DFT (PBEsol) run on A15 Mo₃Si finished: volume per atom = 14.4 A^3/atom [experiment: volume 14.64 Å³/atom (diffraction)]
rev-vdW-DF2 run on MgIn2SnS4 in I-42m finished: volume per atom = 24.6 A^3/atom
r2SCAN meta-GGA run on cubic ZnGa₇ in Fm3̄m, #225 finished: volume per atom = 17.3 A^3/atom
PET-MAD-S 1.6 (machine-learned potential) run on hexagonal NaBeAs in P6₃/mmc, #194 finished: volume per atom = 18.7 A^3/atom [experiment: volume 18.85 Å³/atom (diffraction)]
DFT (PBEsol) run on tetragonal MgNiIn in I4mm, #107 finished: volume per atom = 16.4 A^3/atom
DFT (PBEsol) run on trigonal ZnAgCl₃ in P3̄1m, #162 finished: volume per atom = 21.8 A^3/atom
LAK run on tetragonal CuSc₃N₂S₂ in P4̄m2, #115 finished: volume per atom = 17.6 A^3/atom
DFT (PBEsol) run on rhombohedral CsBrF₆ in R3̄m, #166 finished: volume per atom = 19.3 A^3/atom [experiment: CsBrF6 (R-3): volume 17.48 Å³/atom (diffraction)]